Within WC, CdZn₂S₂Te (112̄0) (No. 156) (film thickness 4.1 Å) is found to have an ionization potential (IP) of 5.79 eV.

Within MS2, a two-dimensional structure of ZrS₂ (No. 166) (3 ML) is found to have an ionization potential (IP) of 6.71 eV. Experiment gives ZrS2 (P-3m1) an ionisation energy of 6.9 eV (single crystal, (001) face, photoemission threshold).

A two-dimensional structure of PtSSe (No. 164) (2 ML) was studied in optB88-vdW, where its ionization potential (IP) equals 5.98 eV.

Within HSE06, KAuS₃ (001) (No. 15) (film thickness 10.3 Å) is found to have an ionization potential (IP) of 5.33 eV.